compound	space group	case	theory	remark	result	expt.
Re₂WNbP₄	Pmm2	(1+1) SL	DFT (LDA)	-	density of states within about 0.4 eV of the Fermi level 0.494 states/eV per atom	-
zinc-blende SiGe	-	(1+1) SL	DFT (LDA)	-	shear modulus (Hill average) 59.20 GPa; Young's modulus (Hill average) 143.4 GPa	-
CoTe₂	-	2D slab	MS2	doubtful: it includes the strain energy of another functional's geometry	energy of formation -0.27 eV/atom	-
Sb₂SSeTe	-	2D slab, bilayer, 180° twist, Te on top of Sb	PBE+D3	doubtful	electron affinity 5.50 eV	-
AlCuCoMn	P4mm	-	DFT (r2SCAN)	not the ground state	net moment 1.24 μB/atom	-
GeBrI	-	2D slab, parallel-stacked bilayer, I on top of Ge	hybrid DFT (HSE06)	doubtful	ionization energy 6.93 eV	-
Mo₂Ta₂CN	P2/m	-	SCAN	-	density of states within about 0.4 eV of the Fermi level 0.468 states/eV per atom	-
LiAu3	P63/mmc	-	DFT-PBEsol	-	volume 15.9 Å³/atom	LiAu3 (Pm-3m): volume = 15.68 Å³/atom (diffraction)
Hg₂Cd₂S₂TeSe	Pm	(1+1) SL	DFT-PBE	-	density 6.237 g/cm³; mean distance to the nearest neighbour 2.641 Å; lattice constant a 7.588 Å; lattice constant b 4.382 Å; lattice constant c 7.612 Å; β of the conventional cell 109.4 °	-
Sn₂Pb₂TeSSe₂	P4/mmm	(2+2) SL	rev-vdW-DF2	-	calculated band gap 0.00 eV	-
Sn₂ZrHfO₈	P1̄	(1+1) SL	SevenNet-0 (machine-learned potential)	-	bulk modulus 179 GPa	-
Bi2S3	-	sheet	HSE06@PBE	-	ionization energy 6.79 eV	-